Computed values

r2SCAN predicts that Li2GeF6 (P-31m) has a volume of 9.5 Å³ per atom. In the lab, Li2GeF6 (P321) shows a volume of 10.48 Å³/atom (diffraction).
r2SCAN gives Ga4AlP2As3 (R3m, #160) a volume of 21.8 Å³ per atom.
PET-MAD-S 1.6 (machine-learned potential) gives BaSrMgB2S6 (Cm) (-1% biaxial strain in the (100) plane) a volume of 21.6 Å³ per atom.
PBEsol gives Sc2Ag3 (I4/mmm, #139) (at 5 GPa) a volume of 17.8 Å³ per atom.